ordered WSe1.75S0.25 in Cm, [001]–[010] shear strain: +2.25% / GFN1-xTB (tight binding) / harmonic mean of the directional hole effective masses: 1.172 m₀
ordered FeS0.5Se0.5 in P4/nmm, +1.5% isotropic strain within the (001) plane / PW91 (remark: doubtful) / density of electronic states g(E) within roughly 0.2 eV on either side of the Fermi level: 0.629 states/eV per atom
ordered Sc0.625In0.375N in Pmm2, uniaxially strained by +1.6% along [010] / PBE (remark: doubtful) / harmonic mean of the directional hole effective masses: 0.610 m₀
Hg3Sb2 in Pn-3m / SevenNet-l3i5 (machine-learned potential) / formation energy: 0.15 eV per atom
LiCoAs in P4/nmm / PBE / V/N: 14.4 Å³/atom
O6Pb2RuSb in P4/mmm, at 4 GPa / PBE / calculated E_gap: 0.00 eV
Hf2MoN4Ti in R3m, +0.75% isotropic strain within the (11-20) plane / PET-OMAD-S (machine-learned potential) / strain energy: 1.393 meV/atom / direction-averaged in-plane stress σip (positive for tension): 2.829 GPa
MoSe3TeW, ultrathin sheet, -0.75% uniaxial strain along the shortest lattice vector / PBEsol (remark: doubtful) / electron affinity: 3.97 eV
Ba3O9SnTi2 in Cmmm, uniaxially strained by +2.4% along [100] / r2SCAN / unit cell dimension a: 5.845 Å / length of lattice vector b: 17.06 Å / cell parameter along the c axis: 4.021 Å / density: 6.379 g/cm³ / mean NN distance: 2.160 Å / shortest Ba–X distance (X in the first shell): 2.764 Å
O5Ta2 in Pmmn, -2% isotropic strain within the (100) plane / PBEsol / unit cell dimension a: 3.899 Å / length of lattice vector b: 12.76 Å / cell parameter along the c axis: 3.789 Å / density: 7.788 g/cm³ / mean NN distance: 1.922 Å / shortest Ta–X distance (X in the first shell): 1.889 Å [experiment: unstrained O5Ta2 (phase not stated): density 8.02 g/cm³]
GeMg2O6Si in R3 / rigid-ion Morse (force field) / bulk elastic modulus: 194 GPa
HfBr4 in P-43m / PET-OMat-S+D3(BJ) (machine-learned potential) / V/N: 37.4 Å³/atom
Co2CrSb2Ti in R3m / SevenNet-0 (machine-learned potential) / arithmetic mean of the Voigt and Reuss shear moduli: 34.71 GPa / Young's modulus (Voigt–Reuss–Hill average): 94.20 GPa / stiffness matrix element C11: 146.3 GPa / stiffness matrix element C12: 80.98 GPa / stiffness matrix element C13: 91.42 GPa / stiffness matrix element C33: 173.2 GPa
BrCuMgP in Pmm2, using the MgCuPI cell parameters / PBE / mean NN distance: 2.413 Å / average Br-site bond length (4 nearest neighbors): 2.811 Å
Co2Fe2Ni in I4mm / PET-OMat-S (machine-learned potential) (remark: without LO-TO splitting) / highest optical phonon frequency at Γ: 292 cm-1
AsGaInP in R3m / GFN1-xTB (tight binding) / lowest optical-branch frequency at the BZ center (negative for an imaginary mode): 36.01 cm-1
AgCl6Cs2Ga in P-3m1, uniaxially strained by +2.4% along [0001] / PBE / calculated E_gap: 2.48 eV
BaCdMn2O6 in P-6m2 / PBE / net spin moment: 0.60 Bohr magnetons per atom
NiPtW2 in C2/m / MACE-MPA-0 (machine-learned potential) / V/N: 14.7 Å³/atom
Ga in Cmce / PBE+D3 / V/N: 20.0 Å³/atom [experiment: volume 19.47 Å³/atom (diffraction)]
rock-salt ScN in Fm-3m, +2% biaxial strain in the (001) plane / PBE (remark: without LO-TO splitting) / highest optical phonon frequency at Γ: 320 cm-1 [experiment: ScN (Fm-3m): highest zone-centre phonon 340.7 cm⁻¹ (film, spectroscopic ellipsometry)]
B2In2N3P in Pmm2 / rev-vdW-DF2 / calculated E_gap: 0.00 eV
WMoO6 in P21, +2.25% uniaxial strain along [100], other dimensions held / PBEsol (remark: doubtful: a control may not isolate what it is meant to, or may not be quite as described) / calculated minimum direct band gap: 1.093 eV
B2NP in P3m1 / LDA (remark: without LO-TO splitting) / highest optical phonon frequency at Γ: 986 cm-1
SnGe2 in P-6m2, +2% biaxial strain in the (0001) plane / PET-MAD-S 1.6+D3(BJ) (machine-learned potential) / V/N: 27.6 Å³/atom
ordered W0.5Mo0.5S2, ultrathin sheet, ε_biax = +0.5% in plane / PBE / strain energy: 0.641 meV/atom / average in-plane stress σ2D (+ tensile, − compressive): 0.834 N/m
GeN4Sn2 in Pm / PBE (remark: doubtful) / harmonic mean of the directional hole effective masses: 2.228 m₀
ordered Hf0.25Zr0.75O2 in P-4m2 / PBEsol / unit cell dimension a: 3.578 Å / cell parameter along the c axis: 10.33 Å / density: 7.285 g/cm³ / mean NN distance: 2.072 Å
Cl5Cs3Ni in I4/mcm / PBE / formation energy: -1.61 eV per atom
C4Mo2SiTi in P3m1, ordered, space group P3m1, 20% unlike pairs / r2SCAN / unit cell dimension a: 3.316 Å / cell parameter along the c axis: 10.32 Å / density: 5.336 g/cm³ / mean NN distance: 1.978 Å
ordered Zr0.25Hf0.75O2 in P2/m, using the ZrTi3O8 cell parameters / MACE-MPA-0 (machine-learned potential) (remark: without LO-TO splitting) / highest optical phonon frequency at Γ: 841 cm-1
MgGeN2 in P3m1 / RPBE / lowest optical-branch frequency at the BZ center (negative for an imaginary mode): 157.2 cm-1